| formula | symmetry | case | theory | remark | result | lab value |
|---|---|---|---|---|---|---|
| SrCu2RhN3 | Pmm2 | - | DFT-r2SCAN | - | formation energy from the elements -0.06 eV atom⁻¹ | - |
| BaGeO2 | P1 | - | DFT-r2SCAN | - | calculated energy gap 0.32 eV | - |
| PrGaAl | P-6m2 | - | DFT-r2SCAN | - | formation energy from the elements -0.69 eV atom⁻¹ | - |
| Sr3AlWN5 | P21/c | - | DFT-r2SCAN | - | formation energy from the elements -1.08 eV atom⁻¹ | - |
| V3BrF7 | P42/mmc | - | r2SCAN+U | - | shear modulus 25 GPa; modulus of elasticity in tension 65 GPa | - |
| Ga3Bi5 | I4/mmm | - | r2SCAN+rVV10 | - | net magnetic moment μ 0.00 Bohr magnetons per atom | - |
| CsBeVS3 | P21/m | - | DFT-r2SCAN | - | calculated minimum vertical gap between the valence and conduction bands 0.58 eV | - |
| Cu3MoO3 | P21/m | - | DFT-r2SCAN | - | V/N 12.4 Å³ per atom | - |
| GeS3 | C2 | - | r2SCAN+rVV10 | - | calculated minimum vertical gap between the valence and conduction bands 2.35 eV | - |
| Sr2Ca3O5 | P4/nmm | - | DFT-r2SCAN | - | V/N 15.2 Å³ per atom | - |
| NiTiTe4 | P21/m | - | r2SCAN+rVV10 | the magnetic order is undecided | max. atomic moment 0.26 μ_B; volume magnetization μ0M 0.03 T; absolute value of the spin polarization at EF 55 %; lowest energy among non-FM spin configurations, referenced to FM 1 meV per magnetic atom | - |
| RuWO5 | P21/c | - | r2SCAN+rVV10 | - | max. atomic moment 0.92 μ_B; volume magnetization μ0M 0.00 T; lowest energy among non-FM spin configurations, referenced to FM -23 meV per magnetic atom | - |
| Fe6Be27B4 | R-3m | - | DFT-r2SCAN | - | density ρ 3.58 g cm⁻³; energy relative to the most stable decomposition products 31 meV atom⁻¹; cohesive energy per atom 4.30 eV atom⁻¹; total DOS at the Fermi energy 0.19 per eV per atom | - |
| W3Mo3Co4Be2C2 | F-43m | - | DFT-r2SCAN | with spin-orbit coupling | energy relative to the most stable decomposition products 42 meV atom⁻¹ | - |
| NiAlGe2 | Cmce | - | DFT-r2SCAN | - | V/N 15.2 Å³ per atom | - |
| W2PoO8 | Fd-3m | - | DFT-r2SCAN | - | formation energy from the elements -1.83 eV atom⁻¹ | - |
| Ca3Sb2As4 | C2/m | - | r2SCAN+rVV10 | - | formation energy from the elements -0.81 eV atom⁻¹ | - |
| Cs6BaCl8 | Fm-3m | - | diffusion Monte Carlo on cohesion (with LDA's fixed nodes) | - | DMC cohesive energy 3.51 eV atom⁻¹ | - |
| SrRhO3 | Pnma | - | r2SCAN+DMFT at 600 K | - | minimum of the magnetic-ion character at the VBM and at the CBM (DMFT, 0 if gapless or if the gap is set by a wide band) 0.00 % | - |
| Co4ZnAl3 | Im-3m | - | DFT-r2SCAN | - | net magnetic moment μ 0.00 Bohr magnetons per atom | - |
| Au4ZnGa7 (110) | P-43m | - | DFT-r2SCAN | - | specific surface energy 0.88 J/m2 | - |
| cubic FeS2 | - | no spin | r2SCAN+rVV10 | - | V/N 13.0 Å³ per atom | FeS2 (Pa-3): volume = 13.25 Å³/atom (diffraction) |
| Li4Ca2MgSi2N6 | C2/m | (20-1) surface | DFT-r2SCAN | - | ionization potential 3.59 eV | - |
| KNiO2 | P-1 | - | DFT-r2SCAN | - | bulk modulus 58 GPa | - |
| Cr2Mo2N3 | P63/mmc | - | DFT-r2SCAN | - | max. atomic moment 2.16 μ_B; volume magnetization μ0M 0.00 T; absolute value of the spin polarization at EF 0.00 %; lowest energy among non-FM spin configurations, referenced to FM -333 meV per magnetic atom | - |
| In13P11S3 (12-30) | P3 | - | r2SCAN+rVV10 | - | specific surface energy 0.71 J/m2 | - |
| Y2TaPdS6 | R-3m | - | r2SCAN+rVV10 | - | V/N 21.7 Å³ per atom | - |
| CsTl2Fe3O6 | P321 | - | r2SCAN+rVV10 | - | energy lowering from the trial's own spin structure to the most stable one found, whether collinear or non-collinear 0.0 meV per magnetic atom; stabilisation energy of non-collinear magnetic order at fixed crystal structure 0.0 meV per magnetic atom; noncollinear (NCL) energy gain ΔE vs. the lowest collinear (CL) state 0.0 meV per magnetic atom; stabilisation energy of non-coplanar magnetic order with respect to the lowest-energy planar or collinear order 0.0 meV per magnetic atom; ΔE = E(FM) − E(lowest order, noncollinear included) 468 meV per magnetic atom; magnetization allowing for noncollinear spins 0.00 T | - |
| MgSO3·5H2O | P-1 | - | r2SCAN+rVV10 | - | net magnetic moment μ 0.00 Bohr magnetons per atom | - |
| Bi2Fe3O7 | P21 | - | r2SCAN+rVV10 | - | formation energy from the elements -1.44 eV atom⁻¹ | - |
| Zr3NbRu4B8 | Pm | - | DFT-r2SCAN | - | formation energy from the elements -0.73 eV atom⁻¹ | - |
| Li2RuWO6 | R3 | - | r2SCAN+U | - | formation energy from the elements -1.97 eV atom⁻¹ | - |